orthorhombic thallium tantalum sulfide (TlTaS₃) (Pna2₁) by hybrid DFT (HSE06) => calculated direct band gap 2.14 eV; vs experiment: TlTaS3 (chain structure of edge-sharing double octahedra, Pnma): band gap = 0.78 eV (powder, optical measurement)
monoclinic lithium nickel fluoride (LiNi₂F₆) (C2) by r2SCAN+U => calculated direct band gap 1.10 eV
rhombohedral cesium yttrium telluride (CsYTe₂) (R3̄m) by hybrid DFT (HSE06) => calculated direct band gap 2.78 eV
cubic potassium iron vanadium fluoride (K₂FeVF₆) (Fm3̄m) by hybrid DFT (HSE06) => calculated direct band gap 3.43 eV
Cs2ThO3 (P63/mcm) by hybrid DFT (HSE06) => calculated direct band gap 4.94 eV, calculated band gap with SOC 4.78 eV
tetragonal mercury palladium fluoride (HgPdF₄) (I4/mcm) by hybrid DFT (HSE06) => calculated direct band gap 2.25 eV
orthorhombic rubidium lithium arsenide (Rb₂LiAs) (Cmcm) by hybrid DFT (HSE06) => calculated direct band gap 1.37 eV
orthorhombic cesium zinc gallium sulfide (CsZnGaS₃) (C222₁) by hybrid DFT (HSE06) => calculated direct band gap 3.95 eV
triclinic zinc manganese fluoride (ZnMnF₅) (P1̄) by DFT (r2SCAN) => calculated direct band gap 1.25 eV
NaLuSe2 (R-3m) by DFT (r2SCAN) => calculated direct band gap 3.40 eV
monoclinic manganese aluminum carbide (MnAl₂C₂) (P2/c) by DFT (r2SCAN) => calculated direct band gap 1.09 eV
rhombohedral rubidium hexafluororuthenate(V) (RbRuF₆) (R3̄) by DFT (r2SCAN) => calculated direct band gap 2.28 eV
rhombohedral iron gallium fluoride (FeGaF₆) (R3̄) by hybrid DFT (HSE06) => calculated direct band gap 5.29 eV
rhombohedral lithium osmium niobium oxide (Li₂OsNbO₆) (R3) by hybrid DFT (HSE06) => calculated direct band gap 2.14 eV, mass density 6.41 g/cm3
CsIn5S8 (C2/m) by hybrid DFT (HSE06) => calculated direct band gap 2.38 eV
rhombohedral BaLaScHfO₆ (R3) by hybrid DFT (HSE06) => calculated direct band gap 5.82 eV, mass density 7.06 g/cm3